Computed values

With DFT-r2SCAN, we obtain for Al1 Co1 (space group C2/m) (spin-polarized, FM) a density of states within about 0.2 eV of the Fermi level of 0.620 states/eV per atom, a spin polarisation near the Fermi level of -34.33 % and a largest spin moment on one atom of 0.941 μB. Calculations on cubic Cu₂Te with DFT (LDA) (remark: doubtful) yield a density of states within about 0.2 eV of the Fermi level of 0.065 states/eV per atom. With DFT (LDA), we obtain for Ag1 Ga1 Se1 Te1 (space group P-6m2) a density of states within about 0.2 eV of the Fermi level of 0.496 states/eV per atom. Calculations on a nanosheet of Mo3 S8 Ta1 with r2SCAN+rVV10 yield a density of states within about 0.2 eV of the Fermi level of 0.242 states/eV per atom. Calculations on Co1 Hf1 Ni1 Si2 (space group I-4m2) with DFT-PBEsol yield a density of states within about 0.2 eV of the Fermi level of 0.705 states/eV per atom, a spin polarisation near the Fermi level of 5.27 %, a largest spin moment on one atom of 0.253 μB, a Drude plasma energy (mean over directions) of 4.523 eV, a Drude plasma energy (in the basal plane) of 3.675 eV and a Drude plasma energy (along c) of 5.861 eV. With DFT-PBEsol, we obtain for In2 Pd1 (space group C2/m) (using the AgIn₂ cell parameters) a density of states within about 0.2 eV of the Fermi level of 0.430 states/eV per atom and a mean Fermi velocity of 8.385 10⁵ m/s. Calculations on RuCoPdSi6 (space group Imm2) with DFT-PBEsol yield a density of states within about 0.2 eV of the Fermi level of 0.206 states/eV per atom. Calculations on Ge2 Pd1 Pt3 Si2 (space group Pm) (using the PdNi₃Ge₂Si₂ cell parameters) with DFT-PBE yield a density of states within about 0.2 eV of the Fermi level of 0.250 states/eV per atom. With PBE+D3(BJ), we obtain for S2 Se2 Ta1 W1 (space group P3m1) a density of states within about 0.2 eV of the Fermi level of 0.432 states/eV per atom. With DFT-PBEsol, we obtain for B2 PdAl (space group Pm-3m) a density of states within about 0.2 eV of the Fermi level of 0.315 states/eV per atom and a mean Fermi velocity of 10.49 10⁵ m/s. Calculations on Sn2SSe2Te (space group P3m1) with rev-vdW-DF2 yield a density of states within about 0.2 eV of the Fermi level of 0.478 states/eV per atom. With LDA (VWN), we obtain for a nanosheet of S4 Sn1 V1 a density of states within about 0.2 eV of the Fermi level of 0.516 states/eV per atom, a spin polarisation near the Fermi level of 13.46 % and a largest spin moment on one atom of 0.344 μB. With vdW-DF, we obtain for C1 Ge2 Pb1 (space group P3m1) a density of states within about 0.2 eV of the Fermi level of 0.484 states/eV per atom and a mean Fermi velocity of 5.044 10⁵ m/s. With LAK, we obtain for Ni1 Pt1 (space group R-3m) a density of states within about 0.2 eV of the Fermi level of 0.390 states/eV per atom, a mean Fermi velocity of 7.294 10⁵ m/s, a spin polarisation near the Fermi level of -16.83 % and a largest spin moment on one atom of 1.094 μB. As measured, Ni0.5Pt0.5 (alloy, Fm-3m) has an ordered moment of 0.28 μB (for Ni, magnetic diffuse neutron scattering). With SCAN, we obtain for Zr₂CSn MAX phase a density of states within about 0.2 eV of the Fermi level of 0.372 states/eV per atom. With DFT-r2SCAN, we obtain for Ag3 In4 (space group I4/mmm) a density of states within about 0.2 eV of the Fermi level of 0.335 states/eV per atom. Calculations on Fe3PtNi4 (space group R-3m) (+2.25% biaxial strain in the (0001) plane, other dimensions held) with DFT-PBEsol yield a density of states within about 0.2 eV of the Fermi level of 1.023 states/eV per atom, a spin polarisation near the Fermi level of -69.31 %, a largest spin moment on one atom of 2.734 μB, an energy relative to the unstrained cell of 16.30 meV/atom and a mean in-plane stress, positive in tension of 10.13 GPa. Calculations on Cu1 O2 Sn1 (space group P4/nmm) with rev-vdW-DF2 yield a density of states within about 0.2 eV of the Fermi level of 0.380 states/eV per atom. With DFT-PBEsol, we obtain for Ga1 S2 Se1 Ti2 (space group C2) a density of states within about 0.2 eV of the Fermi level of 0.650 states/eV per atom. Calculations on Fe1 Mn1 Ni5 Pd1 (space group P4/mmm) (under biaxial strain of -1.5% in the (001) plane) with DFT-PBEsol yield a density of states within about 0.2 eV of the Fermi level of 0.777 states/eV per atom, a spin polarisation near the Fermi level of -34.31 %, a largest spin moment on one atom of 3.201 μB, an energy relative to the unstrained cell of 4.352 meV/atom and a mean in-plane stress, positive in tension of -4.165 GPa. With DFT-PBE, we obtain for Hg2 O4 Ti1 (space group I4/mmm) a density of states within about 0.2 eV of the Fermi level of 0.051 states/eV per atom. Calculations on Fe5NiSnGe (space group Amm2) with BLYP yield a density of states within about 0.2 eV of the Fermi level of 0.649 states/eV per atom, a spin polarisation near the Fermi level of -13.26 % and a largest spin moment on one atom of 2.417 μB. With DFT (LDA), we obtain for Cl1 N1 Pb2 (space group R-3m) a density of states within about 0.2 eV of the Fermi level of 0.146 states/eV per atom, a shear modulus (Hill average) of 23.01 GPa, a Young's modulus (Hill average) of 62.07 GPa, an elastic constant C11 of 91.37 GPa, an elastic constant C12 of 47.96 GPa and an elastic constant C13 of 55.24 GPa. With DFT-r2SCAN, we obtain for Cu1 O4 Pb2 Zn1 (space group P4/mmm) (using the Pb₂CuCdO₄ cell parameters) a density of states within about 0.2 eV of the Fermi level of 0.095 states/eV per atom.